HfTi3O8 (Cm) was studied in PBEsol, where its mean atomic volume equals 13 A^3/atom.
Fe1 Li3 N2 (Ibam, no. 72) (ε_[010] = -2.4%, uniaxial) was studied in PET-OMat-S (machine-learned potential), where its mean atomic volume equals 9 A^3/atom.
C5 Nb2 Ta3 (R-3m, no. 166) (+0.5% (0001) biaxial strain) was studied in r2SCAN, where its mean atomic volume equals 11 A^3/atom.
zinc-blende GeC (+3% (001) biaxial strain) was studied in PET-OMat-S (machine-learned potential), where its mean atomic volume equals 13 A^3/atom.
Within PET-MAD-S 1.6 (machine-learned potential), Al1 In3 N3 Sb1 (Pmm2, no. 25) is found to have a mean atomic volume of 18 A^3/atom.
Within CHGNet 0.3.0 (machine-learned potential), NbWO5 (I4mm) is found to have a mean atomic volume of 19 A^3/atom.
Ga2 In1 O6 Sc1 (P3m1, no. 156) (pressure: 2 GPa) was studied in PBEsol, where its mean atomic volume equals 11 A^3/atom.
Al2SeS (P-6m2) (+1.6% biaxial strain in the (0001) plane) was studied in PBE+D3(BJ), where its mean atomic volume equals 23 A^3/atom.
Cd1 Ni1 Pt2 (C2/m, no. 12) was studied in MACE-MPA-0 (machine-learned potential), where its mean atomic volume equals 15 A^3/atom.
wurtzite GaP (P6<sub>3</sub>mc, no. 186) was studied in PBEsol, where its mean atomic volume equals 21 A^3/atom. In experiments on GaP (F-43m), the volume is 20.24 Å³/atom (diffraction).
In2 O5 Zn2 (P6<sub>3</sub>/mmc, no. 194) was studied in MACE-MPA-0 (machine-learned potential), where its mean atomic volume equals 14 A^3/atom.
Within rVV10, Ag1 Cl1 In1 P1 (P-6m2, no. 187) (pressure: 6 GPa) is found to have a mean atomic volume of 24 A^3/atom.
Bi1 Na1 Te2 (R-3m, no. 166) was studied in SevenNet-0 (machine-learned potential), where its mean atomic volume equals 33 A^3/atom.
Within PBE, Co3 S2 Sn2 (R-3m, no. 166) (+1% (0001) biaxial strain) is found to have a mean atomic volume of 16 A^3/atom. Experiment gives unstrained Co3 S2 Sn2 (R-3m) a volume of 15.54 Å³/atom (diffraction).
Within PBEsol, Ca1 Cd1 Pt1 Sn1 (Amm2, no. 38) (+3% (010) biaxial strain) is found to have a mean atomic volume of 23 A^3/atom.
Within PBE, Hf3 O8 Zr1 (P-42m, no. 111) (ε_[001] = -1%, uniaxial) is found to have a mean atomic volume of 11 A^3/atom.
Be1 Se1 (P4<sub>2</sub>/mnm, no. 136) was studied in revTPSS, where its mean atomic volume equals 18 A^3/atom.
Hg5 S1 Te4 (I4/mmm, no. 139) was studied in PBE, where its mean atomic volume equals 28 A^3/atom.
Within PBE, Co1 Cu6 Pt1 (P-6m2, no. 187) (+0.75% (0001) biaxial strain) is found to have a mean atomic volume of 13 A^3/atom.
Within PET-MAD-S 1.6 (machine-learned potential), Pb2 Te3 Zn1 (I-4m2, no. 119) is found to have a mean atomic volume of 40 A^3/atom.
Ni3 Ru1 Si8 (Cmmm, no. 65) (+0.5% (001) biaxial strain) was studied in MACE-MPA-0 (machine-learned potential), where its mean atomic volume equals 14 A^3/atom.
Within PBEsol, Hf1 O7 Sr3 Ti1 (I4mm, no. 107) is found to have a mean atomic volume of 14 A^3/atom.
Within PBE, Hf4 Ni1 P1 (P4/mcc, no. 124) is found to have a mean atomic volume of 18 A^3/atom.
monoclinic CoGe (C2/m) was studied in PET-MAD-S 1.6 (machine-learned potential), where its mean atomic volume equals 13 A^3/atom.
Within PBEsol, Se1 Te5 Zn6 (P3m1, no. 156) (ε_[1-100] = +2%, uniaxial) is found to have a mean atomic volume of 27 A^3/atom.
Hg3 Se1 Te4 Zn2 (R3m, no. 160) was studied in PET-OMAD-S+D3(BJ) (machine-learned potential), where its mean atomic volume equals 30 A^3/atom.
B2 AuMg was studied in LDA, where its mean atomic volume equals 17 A^3/atom. Experiment gives it a volume of 17.31 Å³/atom (diffraction).
Within PET-OMAD-S+D3(BJ) (machine-learned potential), Mo1 S4 W1 (Pm, no. 6) (+0.5% (001) biaxial strain) is found to have a mean atomic volume of 16 A^3/atom.
Within PBEsol, C2 Nb1 Sc1 (R-3m, no. 166) is found to have a mean atomic volume of 11 A^3/atom.
Within PBE, SrTiO3 (R3m) (+0.75% biaxial strain in the (11-20) plane) is found to have a mean atomic volume of 12 A^3/atom. When unstrained SrTiO3 (Pm-3m) is measured, the volume is 11.91 Å³/atom (diffraction).
Lu1 O3 Sc1 (P3m1, no. 156) was studied in LDA, where its mean atomic volume equals 11 A^3/atom.
Within PBE+D3(BJ), Ga4 S1 Se7 Tl4 (P3m1, no. 156) is found to have a mean atomic volume of 27 A^3/atom.